Calculated properties

Formula, Symmetry, System, Functional, Remark, Result, experimental value
GaInSb2, P3m1, -, PET-MAD-S 1.6 (machine-learned potential), -, elastic constant C44 20.16 GPa, -
ordered Hg₀.₅Zn₀.₅S, "P3m1, #156", ε_biax = -0.5% in the (101̄0) plane, PET-OMAD-S+D3(BJ) (machine-learned potential), without LO-TO splitting, highest phonon wavenumber at q = 0 (without LO–TO splitting) 343 1/cm, -
CaCdAsI, "Pmm2, #25", -, DFT (PBEsol), -, cell volume per atom 37.3 A^3/atom, -
chalcopyrite copper thiogallate, "I4̄2d, #122", initial space group Cc, HSEsol, -, theoretical Eg (direct) 1.889 eV, band gap 2.33 eV
HfTa₃Si₄, "Pmmm, #47", -, PET-OMAD-S (machine-learned potential), -, lowest zone-centre optic mode frequency (negative when imaginary) -88.78 1/cm, -
Ba₂ZrTiO₆, "P4mm, #99", ε_biax = -2% in the (110) plane, DFT (PBEsol), -, lattice strain perpendicular to the (110) planes 1.284 %, -
NaLiSi2, Imm2, -, DFT (PBE), -, formation energy from the elements 0.26 eV per atom, -
Pb₂NiSe₂Te, "P3m1, #156", -, DFT (PBEsol), -, formation energy from the elements -0.28 eV per atom, -
ordered Mg₀.₅Cd₀.₅Se, "R3m, #160", -, DFT (PBEsol), -, cell volume per atom 27.2 A^3/atom, -
In₂GaAlO₆, "Cm, #8", "biaxially strained by +2% in the (001) plane, cell otherwise fixed", DFT (r2SCAN), -, hole conductivity effective mass (directional harmonic mean) 2.819 m₀; ΔE vs. the undeformed cell 9.252 meV atom⁻¹; average in-plane stress (σxx + σyy)/2 (tensile > 0) 6.463 GPa, -
AuInGa4Se8, F-43m, -, DFT (PBEsol), -, ρ_calc 6.322 g/cm^3; mean nearest-neighbor separation 2.563 Å; lattice constant a 10.87 Å; average distance from the Ga site to its 6 nearest neighbors 2.602 Å, -
HfW, "Cmmm, #65", -, DFT (PBEsol), -, D(E) averaged from about 0.2 eV below to about 0.2 eV above EF 1.187 states/eV per atom; mean Fermi speed 5.005 10⁵ m/s, -
GeTeO4, Cmmm, -, MACE-MPA-0+D3(BJ) (machine-learned potential), -, cell volume per atom 12.0 A^3/atom, -
CrMoCN, "P6̄m2, #187", at 8 GPa, DFT (r2SCAN), -, D(E) averaged from about 0.2 eV below to about 0.2 eV above EF 0.360 states/eV per atom, -
Sr₂ZrSnO₆, "Amm2, #38", -, DFT (PBE), -, cell volume per atom 14.2 A^3/atom, -
In₄AlGaSe₃S₃, "Cm, #8", -, hybrid DFT (HSE06), -, theoretical Eg (direct) 2.128 eV, -
BaSrNbTiO₆, "P4mm, #99", ε_biax = -1.2% in the (001) plane, revPBE, -, theoretical bandgap 0.00 eV, -
Cu₂BiS₃, "P2₁/c, #14", under uniaxial strain of +1.5% in the [100] direction, DFT (PBEsol), -, ΔE vs. the undeformed cell 0.512 meV atom⁻¹; σ_uniaxial (tensile > 0) 0.583 GPa, -
rutile-type silicon(IV) oxide, -, -, GW (G0W0 from PBE), -, theoretical bandgap 7.78 eV, "optical gap 8.75 eV (single crystal, 290 K, optical absorption threshold)"
TiTaNb2Co8, R3m, -3% biaxial strain in the (0001) plane, DFT (PBEsol), -, D(E) averaged from about 0.4 eV below to about 0.4 eV above EF 1.389 states/eV per atom; ΔE vs. the undeformed cell 37.89 meV atom⁻¹; average in-plane stress (σxx + σyy)/2 (tensile > 0) -17.19 GPa, -
Ta₂O₅ (ditantalum pentoxide), "Pmm2, #25", -, PET-MAD-S 1.6 (machine-learned potential), -, cell volume per atom 12.4 A^3/atom, Ta2O5 (Pmmm): volume 12.73 Å³/atom (diffraction)
BiSbI, "Cm, #8", -, r²SCAN+D3(BJ), -, theoretical bandgap 0.24 eV, -
FeNbO₂Se₂, "Cmmm, #65", -, DFT (PBEsol), not the ground state, formation energy from the elements -1.17 eV per atom, -
ordered WSe₁.₇₅Te₀.₂₅, "Pm, #6", -, PBE+D3(BJ), -, cell volume per atom 20.4 A^3/atom, -